DFT results

intermetallic TbPdAu₆ (space group Fm3̄m, no. 225) by DFT-r2SCAN => formation energy -0.32 eV per atom
lutetium sulfide (Lu₂S₃) (space group Pnma, no. 62) by DFT-HSE06 => calculated band gap 1.51 eV; vs lab value: Lu2S3 (R-3c): band gap = 3.2 eV
YIn3Cl6 (space group P21) by r2SCAN+rVV10 => volume 29.6 Å³ per atom
intermetallic TbMgCu (space group P6̄2m, no. 189) by DFT-PBE => density 6.33 g/cm³, states at Fermi level 0.84 per eV per atom
LiNiPO₄·3H₂O (space group P3, no. 143), compare: mixture by DFT (LDA) => calculated band gap in LDA 1.40 eV
B₂SO₆ (space group I4̄2d, no. 122) by DFT-PBE => magnetic moment 0.00 μB per atom
intermetallic UMo₄Ir₁₅ (space group R3̄m, no. 166) by DFT-r2SCAN => volume 14.8 Å³ per atom
rubidium barium chromium fluoride (RbBa₂Cr₂F₁₁) (space group I4/mmm, no. 139) by r2SCAN+U => largest atomic moment 2.39 μB, magnetisation 0.00 T, lead of parallel spins over the best other order -12 meV per magnetic atom